DFT results

Crystal; Space group; System; Theory; Remark; Result; lab value
Mg₂Zn₃O₅; No. 8; on the lattice of Cd2Zn3O5; r2SCAN0; -; computed smallest direct gap 3.960 eV; Zn0.6Mg0.4O (alloy, wurtzite, P63mc): optical gap 4.35 eV (film, 298 K, direct-gap plot, excitonic edge, barrier layer, optical transmittance)
RuB2; Pmmn; -1% biaxial strain in the (100) plane; r²SCAN; without LO-TO splitting; highest optical phonon frequency at Γ 838 1/cm; -
LaIr3Pt2; P6/mmm; -; PBEsol; -; "single-crystal elastic constant C33 459.4 GPa; single-crystal elastic constant C44 111.0 GPa; direction-averaged Drude plasma frequency 4.904 eV; Drude ħω_p (ab-plane component) 4.900 eV; intraband plasma energy for polarisation parallel to the c axis 4.911 eV; directionally averaged resistivity–mean free path product 9.887 10⁻¹⁶ Ω m²"; -
CaMnCr₄Se₈; No. 216; -0.5% uniaxial strain along [111]; HSE06; -; frequency of the lowest Γ-point optical mode (negative values denote imaginary frequencies) 83.09 1/cm; -
Cs₃SeO₄F; No. 215; on the lattice of Cs3TeO4F; HSE06; "doubtful: two programs disagree under PBEsol; without LO-TO splitting"; highest optical phonon frequency at Γ 866 1/cm; -
MnFeCoSi; F-43m; -; r²SCAN; -; ΔH_f -0.32 eV atom⁻¹; -
parascandolaite (KMgF₃); -; -; LDA; -; cell volume per atom 11.9 Å³ per atom; volume 12.70 Å³/atom (diffraction)
GaAl₃N₄; No. 38; -; PBEsol; without LO-TO splitting; highest optical phonon frequency at Γ 717 1/cm; -
NbHfTaC₃; No. 44; -; PBEsol; -; ΔH_f -0.80 eV atom⁻¹; -
HfTa₂WO₁₀; No. 99; -; r2SCAN+rVV10; doubtful; hole eff. mass (directional harmonic avg.) 0.595 m_e; -
zinc-blende MgSe; F-43m; +1.2% shear strain between [001] and [110]; PBEsol on HSE06 bands + SOC; -; "300 K electron mobility averaged over x, y and z 317.3 cm²/Vs; Tr(μ_h)/3 at T = 300 K 17.74 cm²/Vs"; -
HfCuPd3Zn; R3m; -; HSE06; -; frequency of the lowest Γ-point optical mode (negative values denote imaginary frequencies) -78.35 1/cm; -